DFT (PBE) run on Fe4SbAs (F-43m) finished: cell volume per atom = 14.8 Å³/atom
DFT (PBEsol) run on ScSr2VO6 (P4/mmm), at 2 GPa finished: cell volume per atom = 12.1 Å³/atom
DFT (PBEsol) run on YSc3O6 (R3), +0.8% uniaxial strain along [0001] finished: cell volume per atom = 12.6 Å³/atom
DFT (PBEsol) run on MgGeO3 (Cm), +0.5% uniaxial strain parallel to [100] finished: cell volume per atom = 10.8 Å³/atom [experiment: unstrained MgGeO3 (C2/c): volume = 10.88 Å³/atom (293 K, diffraction)]
GFN1-xTB (tight binding) run on PbSi5C6 (P3m1), -0.8% biaxial strain parallel to (10-10) finished: cell volume per atom = 12.0 Å³/atom
PET-OMat-S (machine-learned potential) run on Sn2In2Au (C2/c), +1.2% uniaxial strain parallel to [001] finished: cell volume per atom = 26.0 Å³/atom
PBE+U run on Cr4Ir2O9F2 (C2/m) finished: cell volume per atom = 12.2 Å³/atom
DFT (PBE) run on orthorhombic tridymite (SiO2) (C2221), -2% biaxial strain parallel to (001) finished: cell volume per atom = 15.1 Å³/atom [experiment: unstrained SiO2 (C2221): volume = 15.08 Å³/atom (diffraction)]
SevenNet-0 (machine-learned potential) run on PdNiPb (P4/nmm) finished: cell volume per atom = 17.6 Å³/atom
DFT (PBEsol) run on GeSi11 (Cm) finished: cell volume per atom = 20.2 Å³/atom
PET-OMat-S (machine-learned potential) run on Al2Cu3Co2 (R3m), -0.5% biaxial strain parallel to (0001) finished: cell volume per atom = 12.3 Å³/atom
r2SCAN meta-GGA run on Bi2In3K3 (P-6m2) finished: cell volume per atom = 38.0 Å³/atom
DFT (PBEsol) run on Al4GaInN6 (P3m1), +2.4% biaxial strain parallel to (11-20) finished: cell volume per atom = 11.8 Å³/atom
DFT (PBE) run on Ni4N (P-43m), +2% biaxial strain parallel to (001) finished: cell volume per atom = 10.9 Å³/atom
DFT (PBEsol) run on Ti2Zr3Pb5O15 (Cm), +1% uniaxial strain parallel to [100] finished: cell volume per atom = 13.6 Å³/atom
DFT (PBEsol) run on SnCuAg2 (P21/m) finished: cell volume per atom = 16.8 Å³/atom